Simulation summary

ScBN2 in P4/mmm / PET-OMAD-S (machine-learned potential) (remark: without LO-TO splitting) / top zone-centre optical mode 745 cm^-1
VW<sub>3</sub>S<sub>8</sub> (vanadium tungsten sulfide) in #25, under 8 GPa pressure / rSCAN / D(E) averaged from about 0.4 eV below to about 0.4 eV above E<sub>F</sub> 0.211 states/eV per atom
AlB5P6 in Amm2, at 2 GPa / r2SCAN+rVV10 / calculated band gap 0.00 eV
Co<sub>3</sub>Ni<sub>4</sub>Cu<sub>3</sub> intermetallic in #156 / AM05 / net spin moment 0.68 μ_B/atom
Zr<sub>2</sub>TiNbN<sub>4</sub> (zirconium titanium niobium nitride) in #47 / MACE-MPA-0 (machine-learned potential) / lowest zone-center optical phonon frequency (negative if imaginary) 52.55 cm^-1
SnZnTe<sub>2</sub> (tin zinc telluride) in #140 / PET-OMAD-S (machine-learned potential) / highest Γ-point phonon frequency of the simulation cell 128.3 cm^-1
TiNb<sub>2</sub>N<sub>3</sub> (titanium niobium nitride) in #139 / MACE-MPA-0 (machine-learned potential) / atomic volume 10.5 Å^3/atom
ZnFeSe<sub>2</sub> (zinc iron selenide) in #115, in the unit cell of MnFeSe<sub>2</sub> / rev-vdW-DF2 / D(E) averaged from about 0.2 eV below to about 0.2 eV above E<sub>F</sub> 0.753 states/eV per atom / mean carrier speed at the Fermi energy 2.427 10⁵ m/s / spin polarization around the Fermi energy -50.18 % / highest spin magnetic moment among all atomic sites 2.329 μ_B
4H-SiC, initialized in the P63mc phase / DFT-r2SCAN / atomic volume 10.3 Å^3/atom; vs expt.: SiC (27-layer polytype, R3m): volume 10.34 Å³/atom (diffraction)
Sr3CaSe4 in Cmmm, -2.4% biaxial strain in the (001) plane / PW91 / calculated min. direct gap 2.291 eV
YSc<sub>6</sub>InN<sub>8</sub> (yttrium scandium indium nitride) in #12, +2.4% strain applied along the [001] axis / DFT-PBE / a 10.29 Å / cell length b 4.585 Å / cell parameter along the c axis 9.379 Å / theoretical density 4.939 g/cc / average distance from each atom to its closest neighbor 2.251 Å / shortest bond length from N to its first coordination sphere 2.205 Å
tetragonal perovskite BaTiO<sub>3</sub>, biaxially strained by -1.5% in the (100) plane / DFT-PBEsol / total energy per atom referenced to zero strain 4.719 meV/atom / avg. in-plane stress (+ = tension) -4.154 GPa
AlB3N3Sb in Imm2 / DFT (LDA) / hole conductivity effective mass (directional harmonic mean) 0.499 m0
orthorhombic La2YMn2O7 in Cmcm / DFT-r2SCAN / highest spin magnetic moment among all atomic sites 4.100 μ_B
NiAs-type TiSb in P63/mmc, +2% uniaxial strain along [0001] / DFT (LDA) / atomic volume 21.0 Å^3/atom; vs expt.: unstrained TiSb (P63/mmc): volume 22.91 Å³/atom (diffraction)
ZrW<sub>2</sub>Mo intermetallic in #10 / RPBE / enthalpy of formation 0.09 eV atom⁻¹
Ta2NbWMo2 in Cmm2, -0.5% biaxial strain in the (100) plane / DFT-PBEsol / atomic volume 16.3 Å^3/atom
Co<sub>5</sub>Pd<sub>3</sub> intermetallic in #6, biaxially strained by +1% in the (100) plane / MEAM (force field) / atomic volume 12.7 Å^3/atom
Al<sub>8</sub>O<sub>8</sub>TeSe<sub>3</sub> in #12, under 5 GPa pressure / DFT-PBEsol / a 9.992 Å / cell length b 9.994 Å / cell parameter along the c axis 6.433 Å / theoretical density 3.982 g/cc / average distance from each atom to its closest neighbor 1.968 Å / shortest bond length from O to its first coordination sphere 1.889 Å
CrSBr in #59, antiferromagnetic order between adjacent (010) planes / DFT (LDA) (remark: doubtful: it includes the strain energy of another functional's geometry) / E − E(FM start) 65.69 meV per Cr atom
V<sub>3</sub>NbC<sub>4</sub> (vanadium niobium carbide) in #123 / rev-vdW-DF2 (remark: doubtful: it includes the strain energy of another functional's geometry) / enthalpy of formation -0.51 eV atom⁻¹
Fe<sub>5</sub>Co<sub>2</sub>MnPtNi in #6 / PW91 / D(E) averaged from about 0.2 eV below to about 0.2 eV above E<sub>F</sub> 0.966 states/eV per atom / spin polarization around the Fermi energy -21.68 % / highest spin magnetic moment among all atomic sites 2.745 μ_B
Ca2FeO2Cl2 in I4/mmm / DFT-PBEsol / atomic volume 15.7 Å^3/atom
Pd<sub>3</sub>Ir intermetallic in #15, in the unit cell of Pd<sub>3</sub>Ni / LAK / D(E) averaged from about 0.2 eV below to about 0.2 eV above E<sub>F</sub> 1.255 states/eV per atom
BaPdZnAs<sub>2</sub> (barium palladium zinc arsenide) in #12, biaxially strained by +1.6% in the (001) plane / revPBE / D(E) averaged from about 0.2 eV below to about 0.2 eV above E<sub>F</sub> 0.469 states/eV per atom
MnFeAuAl intermetallic in #216 / DFT-PBEsol / highest spin magnetic moment among all atomic sites 3.087 μ_B / Poisson's ratio (Voigt–Reuss–Hill average) 0.352 / v<sub>L</sub> (polycrystal) 4.937 km s⁻¹ / transverse acoustic velocity v<sub>T</sub> in polycrystalline form 2.359 km s⁻¹ / Θ<sub>D</sub> (elastic) 332.1 K
B<sub>2</sub>NP in #160 / GFN1-xTB (tight binding) / elastic constant C<sub>13</sub> 93.99 GPa / elastic constant C<sub>33</sub> 579.8 GPa / elastic constant C<sub>44</sub> 161.2 GPa / Poisson's ratio (Voigt–Reuss–Hill average) 0.184 / Vickers hardness (empirical model) 25.79 GPa / v<sub>L</sub> (polycrystal) 11.97 km s⁻¹
NaBiHf<sub>2</sub>O<sub>6</sub> (sodium bismuth hafnium oxide) in #99 / GW (G0W0@PBE) / calculated min. direct gap 3.917 eV
In<sub>3</sub>P<sub>2</sub>As in #119 / MACE-MPA-0 (machine-learned potential) / lowest zone-center optical phonon frequency (negative if imaginary) 60.80 cm^-1
PdAg<sub>3</sub>Sn<sub>4</sub> intermetallic in #10 / vdW-DF2 / atomic volume 27.0 Å^3/atom
ScYN<sub>2</sub> (scandium yttrium nitride) in #123 / DFT-PBE / G<sub>Hill</sub> 132.8 GPa / VRH-averaged elastic modulus E 317.4 GPa / elastic constant C<sub>11</sub> 352.0 GPa / elastic constant C<sub>12</sub> 77.86 GPa / elastic constant C<sub>13</sub> 89.63 GPa / elastic constant C<sub>33</sub> 345.3 GPa
LuScSi<sub>2</sub>O<sub>7</sub> in #5, under 2 GPa pressure / DFT-HSE06 / calculated min. direct gap 6.735 eV